Calculated properties

We ran PET-OMat-S (machine-learned potential) on PbSnSeTe (R3m) (biaxially strained by -3.6% in the (0001) plane) and found that its volume is 30.8 Å³/atom.
Experimentally, CuAl (C2/m) has a volume of 14.03 Å³/atom (diffraction). We ran GGA-PBEsol on CuAl intermetallic (Pm-3m) and found that its volume is 13.0 Å³/atom.